Calculated properties

At the PBEsol+D3 level, Mg8SeSTe6 [Pm, #6] (uniaxially strained by +2% along [010]) shows a computed bandgap energy of 2.40 eV.

At the HSE level, AlGaSb<sub>2</sub> [P-4m2, no. 115] shows a computed bandgap energy of 1.11 eV.

At the PET-OMat-S (machine-learned potential) level, Pb3S2Se [C2/c] shows an atomic volume of 28.1 A^3/atom.

As measured, CaIn2S4 (Fd-3m) has a volume of 22.33 Å³/atom (diffraction). At the r²SCAN level, CaIn2S4 [Cccm] shows an atomic volume of 24.5 A^3/atom.

At the r2SCAN+rVV10 level, TiRuO<sub>3</sub> [R-3, no. 148] shows a computed bandgap energy of 0.45 eV.

According to r²SCAN, In2Al4P3Sb3 [P3m1] (-3% biaxial strain in the (11-20) plane) has an atomic volume of 25.5 A^3/atom.

At the r²SCAN level, Si<sub>7</sub>C [P-4m2, no. 115] (-2.4% equibiaxial strain in (110)) shows a lowest ω<sub>opt</sub>(Γ) (< 0 if imaginary) of 113.5 cm⁻¹, an orientation-averaged phonon thermal conductivity at 300 K of 41.22 W/m·K, a 300 K lattice thermal conductivity (LTC) transverse to the c axis of 44.10 W/m·K, a lattice thermal conductivity in the c direction at 300 K of 35.45 W/m·K and an orientation-averaged phonon thermal conductivity at 300 K for isotopically pure material of 42.45 W/m·K.

According to SCAN+rVV10, CsKAg<sub>2</sub>ZrS<sub>4</sub> [P2, no. 3] has an electron band mass of 0.41 m_e.

According to CAM-B3LYP, AsSeBr [P2<sub>1</sub>/m, no. 11] (in the AsSeCl lattice) has a computed E<sub>g</sub>^dir of 3.774 eV.

According to HSE, Y<sub>6</sub>AlSnC<sub>2</sub> [Fm-3m, no. 225] has an atomic volume of 23.2 A^3/atom.

According to WC, Zr7NbPd2 [Amm2] (remark: doubtful: it includes the strain energy of another functional's geometry) has a heat of formation of -0.26 eV atom⁻¹.

At the r2SCAN+D3(BJ)-ATM level, ZrTiS4Br4 [C2] (remark: doubtful) shows an electron band mass of 3.15 m_e.